* CoNiAs (F-43m, #216), palladium substitutional on cobalt, substituted fraction x = 1/8: DFT-r2SCAN density of states N(E) averaged over approximately E_F ± 0.4 eV 0.728 states/eV per atom
* Hf2NbC3 (P-3m1), neutral Nb-on-Hf antisite, 24-atom cell: DFT-PBEsol density of states N(E) averaged over approximately E_F ± 0.4 eV 0.262 states/eV per atom
* Pt7Ag5 (Pmm2, #25), neutral missing platinum atom (site 2 of 5), 36-atom host supercell, Pt-rich regime: DFT-r2SCAN E_f 0.86 eV
* PtCu6Zn (P4/mmm), neutral Zn-on-Cu antisite (site 1 of 2), 32-atom cell, from the pure elements: PET-OMat-S (machine-learned potential) E_f -0.28 eV
* TaV2MoO6 (P1, #1): vdW-DF-C09 (remark: doubtful) largest atomic spin magnetic moment 1.981 μ_B
* MgHfAs2, (11-20) film, about 8 Å thick (on the ordered crystal's own axes), with P for the outermost As: DFT-PBEsol EA 4.18 eV
* KAg3CdC6N6 (P312, #149), neutral hydrogen in an interstitial position, 34-atom cell, μ_i = μ_i(pure element): DFT-r2SCAN (remark: doubtful: it relaxed to a cell whose proportions differ from the given one's by over 8%) E_f 1.52 eV
* (010) ordered In0.6Al0.4P0.2Sb0.8 surface (Cm, #8), slab thickness = 4.4 Å: DFT-HSE06 calculated energy band gap 1.96 eV
* HfTi2N3 (P-1), neutral H interstitial, 24-atom cell, from the pure elements: DFT-HSE06 (remark: doubtful: it includes the strain energy of another functional's geometry) E_f 2.00 eV
* (010) VCr5 surface (Cmmm, #65), slab thickness = 6.0 Å: DFT (LDA) (remark: doubtful: it includes the strain energy of another functional's geometry) surface energy γ 3.93 J/m²
* Nb2VWC3 (R3m), (11-20) surface, 4.6 Å film: DFT-r2SCAN average nearest-neighbour interatomic distance 2.035 Å, vertical distance between the film's topmost and bottommost nuclei 3.278 Å, shortest interatomic distance 1.916 Å
* MgCu2Zn4 (R-3m), (10-11) surface, 10.8 Å film: r2SCAN+rVV10 (remark: doubtful: the cells may differ in a second way, such as a distortion that only some of them made, so their differences needn't come from the stated change) density of states N(E) averaged over approximately E_F ± 0.2 eV 0.283 states/eV per atom
* Sc2ZrCo3 (P4/mmm, #123): DFT-r2SCAN density of states N(E) averaged over approximately E_F ± 0.4 eV 0.421 states/eV per atom, spin polarization P close to the Fermi level 32.60 %, largest atomic spin magnetic moment 1.262 μ_B
* chalcopyrite AgAlSe2: WC calculated largest gap near E_F 1.338 eV, calculated energy gap between occupied and unoccupied states 1.338 eV [experiment: band gap 2.55 eV (chalcopyrite)]
* Ga2MnWO8 (Cmmm, #65): DFT-HSE06 (remark: doubtful: it includes the strain energy of another functional's geometry) ΔE_f -1.87 eV per atom
* LaRhAl2, slab model of the (001) surface, ca. 11 Å thick, in the ordered crystal's own setting, outermost Al sites occupied by Sn: DFT (LDA) density of states N(E) averaged over approximately E_F ± 0.2 eV 0.709 states/eV per atom
* BaBiAgSSe2 (Cmcm, #63): DFT-PBEsol electron effective mass m* 0.29 mₑ
* (11-20) Ca2BiS surface (R-3m, #166), slab thickness = 4.0 Å: DFT (LDA) calculated energy band gap 0.00 eV
* Ti4TaFe5 (P4/mmm, #123): DFT-PBEsol elastic stiffness constant C33 356.4 GPa, elastic stiffness constant C44 74.62 GPa, largest atomic spin magnetic moment 0.512 μ_B, Poisson's ratio (Voigt–Reuss–Hill average) 0.317, polycrystalline longitudinal sound velocity 6.231 km s⁻¹, polycrystalline transverse sound velocity 3.224 km s⁻¹
* La2Ir3CuP4 (P-4m2), neutral Cu-on-La antisite, 30-atom cell: DFT-HSE06 density of states N(E) averaged over approximately E_F ± 0.4 eV 0.299 states/eV per atom
* Cd2SnO4 (Pbam, #55), ruthenium substitutional on tin, substituted fraction x = 1/4: DFT-PBEsol (remark: doubtful: differences from other cells or methods may come from unequal k-meshes, smearings or other settings) largest atomic spin magnetic moment 1.220 μ_B
* ZrRh5P (P4/mmm), neutral H interstitial, 28-atom cell, from the pure elements: AM05 (remark: doubtful: it includes the strain energy of another functional's geometry) E_f -0.43 eV
* In8TeS2Se5 (Pm), sheet, 2 layers: rVV10 (remark: doubtful) IP 5.60 eV
* Sc2ZrO (Cmmm, #65): DFT-HSE06 Debye temperature from elastic wave velocities 478.3 K
* Rh2O3(II)-type Fe2O3, manganese substitutional on iron, substituted fraction x = 1/16: DFT-r2SCAN (remark: doubtful: the result may have an error that comes from the set-up or the analysis) mean distance between the dopant and its 6 nearest neighbours 1.938 Å
* (110) K2NaRhF6 surface (Fm-3m, #225), slab thickness = 11.8 Å: DFT-r2SCAN surface energy γ 0.52 J/m²
* GdNbO4 (C2/c), (010) surface, 5.5 Å film: DFT-r2SCAN calculated energy band gap 4.11 eV [experiment: bulk GdNbO4 (monoclinic fergusonite, C2/c): band gap 4.93 eV (powder, UV-vis diffuse reflectance)]
* CaVB4 (P6/mmm, #191), neutral missing boron atom, 24-atom cell, μ_i = μ_i(pure element): PET-OMAD-S (machine-learned potential) E_f 2.73 eV
* (11-20) Cd4SnS4Se surface (R3m, #160), slab thickness = 3.9 Å: DFT-HSE06 IP 6.33 eV
* La2IrRhAu (Pm, #6): MACE-MPA-0 (machine-learned potential) volume 23.7 Å³ per atom
* CrWCN (P3m1, #156): DFT-PBEsol volume 9.1 Å³ per atom
* Rh2O3(II)-type Al2O3, selenium substitutional on aluminum, substituted fraction x = 1/16: DFT-PBEsol (remark: doubtful) calculated largest gap near E_F 2.159 eV [experiment: undoped Al2O3 (phase not stated): band gap 8.7 eV]